DFT results

Compound & Space group & System & Method & Remark & Result & expt. \\
\hline
TlLaO3 & P63/mmc, #194 & in the unit cell of LaInO3 & AM05 & - & theoretical smallest direct gap 1.754 eV & - \\
In3Co2Zr3 & P-62m, #189 & - & PBEsol+SOC & - & density of states within about 0.2 eV of the Fermi level 0.549 states/eV per atom & - \\
ordered Cd0.875Hg0.125S & P3m1, #156 & - & PET-MAD-S 1.6 (machine-learned potential) & without LO-TO splitting & highest zone-center phonon 300 cm⁻¹ & - \\
RuCoYP2 & F222, #22 & - & PET-OMat-S (machine-learned potential) & - & highest zone-centre vibration of the computed cell 418.7 cm⁻¹; energy of mixing from YCo2P2 and YRu2P2 in the I4/mmm structure 37.09 meV/atom & - \\
RuCoAl & Cmcm & -0.8% biaxial strain in the (001) plane & optB88-vdW & - & magnetic moment 0.63 μB per atom & - \\
CrB-type calcium monosilicide & - & - & DFT-LDA & - & theoretical band gap 0.00 eV & - \\
SnIn5Ni6 & R32, #155 & - & DFT (r2SCAN) & - & lowest optical phonon at the zone centre (negative if imaginary) 65.94 cm⁻¹ & - \\
BaSeI & Immm & - & DFT (r2SCAN) & doubtful & hole mass (harmonic mean over directions) 2.458 m_e & - \\
MgZnCdHgSe4 & I-4 & - & DFT (r2SCAN) & - & volume 26.7 Å³ per atom & - \\
BiSbTe3 & Pmn21, #31 & - & vdW-DF3-opt2 & doubtful: it includes the strain energy of another functional's geometry & formation energy -0.12 eV per atom & - \\
CdZn5MgO7 & Cm, #8 & - & DFT (PBEsol) & - & formation energy -1.56 eV per atom & - \\
ReRbCl6 & R-3, #148 & - & rev-vdW-DF2 & - & density of states within about 0.2 eV of the Fermi level 0.599 states/eV per atom; spin polarisation near the Fermi level 99.98 %; largest spin moment on one atom 1.528 μB & - \\
GaPtSr & P63/mmc, #194 & - & vdW-DF2 & - & volume 26.3 Å³ per atom & - \\
Lu4Pd3PtBi4 & P-43m & - & DFT (r2SCAN) & - & shear modulus (Hill average) 42.43 GPa; Young's modulus (Hill average) 110.5 GPa; elastic constant C11 143.6 GPa; elastic constant C12 68.25 GPa; elastic constant C44 45.96 GPa; Poisson's ratio (Hill average) 0.303 & - \\
hexagonal GST147 & - & - & HISS & - & theoretical smallest direct gap 0.638 eV & - \\
Sn3Si7 & I-4m2 & -0.5% biaxial strain in the (001) plane & DFT-LDA & - & density of states within about 0.2 eV of the Fermi level 0.145 states/eV per atom; energy relative to the unstrained cell 0.501 meV/atom; mean in-plane stress, positive in tension -0.621 GPa & - \\
TiAs & P63/mmc & +4.5% uniaxial strain along [11-20], other dimensions held & SevenNet-l3i5 (machine-learned potential) & - & energy relative to the unstrained cell 15.85 meV/atom; uniaxial stress, positive in tension 6.240 GPa & - \\
W3Nb & Immm, #71 & pressure: 8 GPa & hybrid DFT (HSE06) & - & density of states within about 0.2 eV of the Fermi level 0.297 states/eV per atom; mean Fermi velocity 9.317 10⁵ m/s & - \\
Li5PS & P4/mmm, #123 & - & DFT (r2SCAN) & - & static dielectric constant 15.0 & - \\
trigonal barium silicide & P-3m1, #164 & -1.5% biaxial strain parallel to (0001) & DFT (PBEsol) & - & volume 24.0 Å³ per atom & unstrained BaSi2 (P-3m1): volume = 25.20 Å³/atom (diffraction) \\
TiVSi & P4/nmm & -1% uniaxial strain along [100] & HSEsol & - & volume 13.9 Å³ per atom & - \\
IrNaS2 & P3m1, #156 & - & evGW0@r2SCAN & - & theoretical band gap 1.92 eV & - \\
In3AlP2As2 & P3m1 & -4.5% uniaxial strain along [1-100], other dimensions held & RS-DDH+SOC & - & theoretical band gap 0.94 eV & - \\
AlZnMgBa2 & Cm, #8 & - & DFT (r2SCAN) & - & density 4.017 g/cm³; mean distance to the nearest neighbour 3.072 Å; mean distance from Zn to its 3 nearest neighbours 2.768 Å; mean distance from Mg to its 3 nearest neighbours 2.834 Å & - \\
monoclinic indium orthotantalate & - & +1% [010] uniaxial strain & DFT (PBEsol) & - & lowest optical phonon at the zone centre (negative if imaginary) 104.4 cm⁻¹; mean electronic relative permittivity 4.954; long-wavelength refractive index (mean over directions) 2.226 & - \\
ZrHfS2Te2 & Cm, #8 & under biaxial strain of +2% in the (100) plane, other dimensions fixed & DFT-LDA & - & density of states within about 0.2 eV of the Fermi level 0.101 states/eV per atom & - \\
Al5GaP6 & P-4m2, #115 & pressure: 2 GPa & M08-SO & - & theoretical smallest direct gap 4.119 eV & - \\
Y2SeS2 & C2/c & - & DFT-LDA & - & electron effective mass 0.38 electron masses & - \\
PtBaSe6 & P-1, #2 & - & DFT (PBEsol) & - & lowest optical phonon at the zone centre (negative if imaginary) 29.68 cm⁻¹ & - \\
InB4N5 & Imm2, #44 & - & DFT (PBEsol) & - & theoretical band gap 1.74 eV & - \\
LaMg2Ca & Fm-3m, #225 & - & DFT (r2SCAN) & - & volume 31.4 Å³ per atom & - \\
L12 Ni3Ge & - & - & DFT (PBEsol) & - & mean Fermi velocity 1.440 10⁵ m/s & - \\